Calculated properties

At the HSE06 level, layered hexagonal MoMgN<sub>2</sub> (biaxial ε<sub>∥</sub> = +2%, (0001) plane) shows a calculated band-gap energy of 0.84 eV.

At the PBEsol level, tetragonal NiRuSrSi<sub>2</sub> (I-4m2) shows a calculated band-gap energy of 0.00 eV.

At the WC level, Sr3ZnN2O (P4/mmm) (on the lattice of Ba3ZnN2O) shows a calculated band-gap energy of 0.44 eV.

At the r2SCAN+rVV10 level, tetragonal NiPd<sub>2</sub>Sc<sub>3</sub> (P4/mmm) shows a calculated band-gap energy of 0.00 eV.

According to B3PW91, rhombohedral Sn<sub>2</sub>CdZnO<sub>6</sub> (R3) has a calculated band-gap energy of 2.93 eV.

At the HSE06 level, tetragonal AuAgK<sub>2</sub>H<sub>6</sub> (I4/mmm) shows a calculated band-gap energy of 2.62 eV.

At the HSE06 level, monoclinic CoY<sub>2</sub>Ge<sub>3</sub> (Cm) shows a calculated band-gap energy of 0.00 eV.

According to LAK, cubic PbNiRhCd (F-43m) has a calculated band-gap energy of 0.00 eV.

At the HSE06 level, monoclinic GaInCdSe<sub>2</sub>Te<sub>2</sub> (C2) (at 2 GPa) shows a calculated band-gap energy of 1.86 eV.

At the HSE06 level, rhombohedral Zr<sub>3</sub>C<sub>2</sub> (R-3c) shows a calculated band-gap energy of 0.00 eV.

According to HSE06, orthorhombic MgSnO<sub>3</sub> (magnesium metastannate) (Cmcm) has a calculated band-gap energy of 3.85 eV. In the lab, MgSnO3 (phase not stated) shows an optical gap of 3.38 eV (film, direct allowed, spray-deposited from 1:1 Mg:Sn solution, annealed at 500 C, Tauc plot).

At the HSE06 level, Rb2NaZnF6 (Fm-3m) (on the lattice of K2NaZnF6) shows a calculated band-gap energy of 0.00 eV.

At the HSE06 level, monoclinic AlIn<sub>3</sub>Sb<sub>3</sub>As (Cm) (-0.5% [100] uniaxial strain) shows a calculated band-gap energy of 0.50 eV.

According to r2SCAN+D3(BJ)-ATM, hexagonal Nb<sub>3</sub>CN<sub>2</sub> (P-62m) has a calculated band-gap energy of 0.00 eV.

According to PBE0-1/3, orthorhombic BaS<sub>2</sub> (barium disulfide) (Immm) has a calculated band-gap energy of 3.40 eV. Experiment gives BaS2 (C2/c) an optical gap of 2.7 eV (give or take 0.1, taken as an indirect gap, at room temperature, from a Tauc plot of transmittance, on a polycrystalline film).

According to HSE06, Ta2WMoC4 (P3m1) (on the lattice of Ta2WMoN4) has a calculated band-gap energy of 0.00 eV.

According to LC-ωPBE, orthorhombic Hf<sub>2</sub>N<sub>2</sub>Te (Immm) has a calculated band-gap energy of 6.39 eV.

At the HSE06 level, monoclinic NbTaIn<sub>2</sub>O<sub>8</sub> (P2) (under biaxial strain of +1.5% in the (010) plane, other dimensions fixed) shows a calculated band-gap energy of 4.80 eV.

According to HSE06, Cd3Zn5S8 (P3m1) (on the lattice of Mg3Zn5S8) has a calculated band-gap energy of 2.60 eV.

At the r2SCAN level, cubic ZnPtVLi (F-43m) (at the lattice parameters of LiNbPtZn) shows a calculated band-gap energy of 0.26 eV.

According to evGW0@r2SCAN, cubic Sr<sub>3</sub>SiO<sub>5</sub> (tristrontium silicate) (P-43m) has a calculated band-gap energy of 5.12 eV.

According to PBEsol, monoclinic Ga<sub>5</sub>P<sub>4</sub>Sb (Cm) has a calculated band-gap energy of 0.74 eV.

At the HSE03 level, half-Heusler RuTaSb shows a calculated band-gap energy of 1.14 eV.

According to HSE12s, rhombohedral Rh<sub>3</sub>V (R-3m) has a calculated band-gap energy of 0.00 eV.

At the HSE06 level, tetragonal CdMgTe<sub>2</sub> (I-42d) shows a calculated band-gap energy of 2.37 eV.

At the HSE06 level, monoclinic V<sub>2</sub>Cu<sub>4</sub>RbCsS<sub>8</sub> (Pm) shows a calculated band-gap energy of 2.20 eV.

At the DSH level, cubic Li<sub>2</sub>O (lithium oxide) (Fm-3m) (+3% [001] uniaxial strain) shows a calculated band-gap energy of 8.83 eV. When unstrained Li2O (Fm-3m) is measured, the band gap is 8.0 eV (single crystal).

At the HSE06 level, tetragonal AlK<sub>2</sub>H<sub>5</sub> (P4/mmm) shows a calculated band-gap energy of 3.28 eV.

At the HSE06 level, A15 triniobium tin (Pm-3n) (+1% [111] uniaxial strain) shows a calculated band-gap energy of 0.00 eV. In the lab, unstrained Nb3Sn (A15, Pm-3n) shows a band gap of 0 eV (a metal, no gap).

At the GW (G0W0@HSE06) level, tetragonal IrSr<sub>2</sub>H<sub>5</sub> (I4mm) shows a calculated band-gap energy of 1.86 eV.

At the evGW0@r2SCAN level, monoclinic SrBa<sub>5</sub>S<sub>2</sub>Se<sub>4</sub> (C2/m) shows a calculated band-gap energy of 3.47 eV.

According to HISS+SOC, Mg2GeO4 (Imma) (on the lattice of Mg2ZrO4) has a calculated band-gap energy of 4.87 eV. As measured, Mg2GeO4 (spinel, Fd-3m) has an optical gap of 5.1 eV (film, spectroscopic ellipsometry).